Computed values

FeCo2In2Ga2 (Fmmm)
functional: DFT-r2SCAN
remark: doubtful
mean atomic volume: 15.5 Å^3/atom

TiZnGa2 (C2/m)
functional: DFT (LDA)
mean atomic volume: 14.1 Å^3/atom

Ga2SbS (C2/m)
functional: DFT-PBEsol
mean atomic volume: 20.3 Å^3/atom

Sc2PdAl6 (P-3m1)
functional: OFR2
mean atomic volume: 17.4 Å^3/atom

Rb2CdF2Cl2 (I4/mmm), at 4.5 GPa
functional: DFT-r2SCAN
mean atomic volume: 21.3 Å^3/atom

Ga4Al4TeSe7 (P3m1), +2% uniaxial strain along [11-20]
functional: r2SCAN+D3(BJ)-ATM
mean atomic volume: 25.9 Å^3/atom

Be2CdZn2S5 (R3m)
functional: DFT-PBEsol
mean atomic volume: 18.1 Å^3/atom

2H-SiC (P63mc)
functional: GFN1-xTB (tight binding)
mean atomic volume: 11.3 Å^3/atom
experiment: volume = 10.34 Å³/atom (diffraction)

MoPt3 (P4/mmm)
functional: DFT-r2SCAN
mean atomic volume: 15.2 Å^3/atom

HfNb2C2 (Immm)
functional: r2SCAN+SOC
mean atomic volume: 13.9 Å^3/atom

Ti3GeO8 (Pmmm)
functional: optPBE-vdW
mean atomic volume: 10.5 Å^3/atom

Sc2ZrIn (P4/mmm), -1% biaxial strain in the (001) plane
functional: DFT-HSE06
mean atomic volume: 23.1 Å^3/atom

Cd5ZnSeS3Te2 (Cm)
functional: CAM-B3LYP
mean atomic volume: 28.2 Å^3/atom

Mo6GaSb (Pm-3)
functional: DFT-r2SCAN
mean atomic volume: 15.8 Å^3/atom

Fr5HBr4 (I4/m)
functional: DFT-PBEsol
mean atomic volume: 46.5 Å^3/atom

PtMg2 (Fm-3m)
functional: DFT (LDA)
mean atomic volume: 19.4 Å^3/atom

WRhAl (P3112)
functional: DFT-r2SCAN
mean atomic volume: 14.6 Å^3/atom

Pb3CdSnS5 (R3m), -1% uniaxial strain along [0001]
functional: r2SCAN+rVV10
mean atomic volume: 24.4 Å^3/atom

CdZnSeTe (P3m1), -3% biaxial strain in the (0001) plane
functional: DFT-r2SCAN
mean atomic volume: 27.6 Å^3/atom

In3Al2SbSe6 (C2/m)
functional: DFT-r2SCAN
mean atomic volume: 25.1 Å^3/atom

SrHgSi (P63/mmc), +1.6% uniaxial strain along [0001]
functional: SOGGA
mean atomic volume: 25.3 Å^3/atom

Ba2Au4ZnGaIn2 (C222), +2% biaxial strain in the (001) plane
functional: DFT-HSE06
mean atomic volume: 25.3 Å^3/atom

In4As3Sb (Amm2)
functional: DFT-PBEsol
mean atomic volume: 29.8 Å^3/atom

ZnHg3S2Te2 (R3m)
functional: r2SCAN+rVV10
mean atomic volume: 28.4 Å^3/atom